Computed values

Calculations on YAgTe2 in P-421m with HSE yield a calculated energy band gap of 1.45 eV.
Calculations on chalcopyrite lithium aluminum telluride with DD-RSH-CAM with spin-orbit coupling yield a calculated energy band gap of 3.31 eV.
Calculations on NbSeF₃ in #160 with r²SCAN+D4 yield a calculated energy band gap of 2.97 eV.
Calculations on half-Heusler LiMgP with TASK yield a calculated energy band gap of 2.57 eV. Experiment gives it an optical gap of 2.43 eV (taken as a direct gap, at an unstated temperature).